First-principles data

According to DFT (PBE), I1 Sb1 Se1 (Pnma) has a volume per atom of 36 A^3/atom. Experiment gives it a volume of 31.15 Å³/atom (diffraction). According to HSE06 hybrid DFT, Cl2 Cu3 I1 (I-4m2) has a calculated minimum vertical gap between the valence and conduction bands of 2.37 eV. According to r2SCAN+D4, As4 H6 N2 S4 (C2) has a mass density of 2.61 g/cm³ and an E_hull (compound itself excluded from the hull) of 26 meV atom⁻¹. According to r2SCAN meta-GGA, Ba1 C2 Fe1 O6 (R-3) has a magnetization M of 0.0 μB/atom.